formula & space group & system & functional & remark & electron affinity (EA) [eV] & experiment \\
\hline
CsNiCl3-type CsCdBr₃(10-10) surface & - & 19.8 Å thick layer & HSE06@PBE & - & 2.43 & - \\
GeSi5 & Imm2 & (100) surface, 7.8 Å film, hydrogen-capped & PBE & - & 3.52 & - \\
ZrO₂(100) surface & P4₂/nmc & 3.6 Å thick layer & PBEsol & - & 2.70 & ZrO2 (phase not stated): electron affinity = 2.5 eV \\
LiAg₃Cl₄(100) surface & C2/m & 19.1 Å thick layer & PBE & - & 4.41 & - \\
WMoS₂Se₂ & Pm & 2D sheet, 3 ML & r²SCAN & doubtful & 5.69 & - \\
rock salt SrSe(110) surface & - & 6.6 Å thick layer & LDA & - & 3.01 & SrSe (Fm-3m): electron affinity = 1.77 eV (temperature dependence of conductivity and thermionic emission) \\
Cr₂ICl₂Br₃ & - & 2D sheet & r²SCAN & doubtful & 4.88 & - \\
InAl₄P₃As₂(010) surface & Cm & 4.0 Å thick layer & PBE & - & 3.69 & - \\